Computed values

rev-vdW-DF2 gives the (110) facet of TiNbGa2 intermetallic in Pmmm (d_slab = 9.1 Å) an average DOS within approximately ±0.2 eV of the Fermi level of 0.855 states/eV per atom.
PBE predicts that FeCoF4 in Cmmm has a lattice constant a of 6.690 Å, a b-axis length of 6.787 Å and a length of lattice vector c of 3.243 Å.
PBE+D3(BJ) predicts that a neutral vacant Se site (Va_Se) in ordered GaTe0.5Se0.5 in P63mc (relative to the pure elements, supercell of 32 atoms) (remark: doubtful) has a ΔEf of 3.08 eV.
HSE06 predicts that Pb4SnSe4Te(11-20) in R3m (d_slab = 6.5 Å) has a theoretical energy gap of 0.80 eV. Experiment gives bulk Pb4SnSe4Te (alloy, Fm-3m) a band gap of 0.14 eV (300 K, handbook value).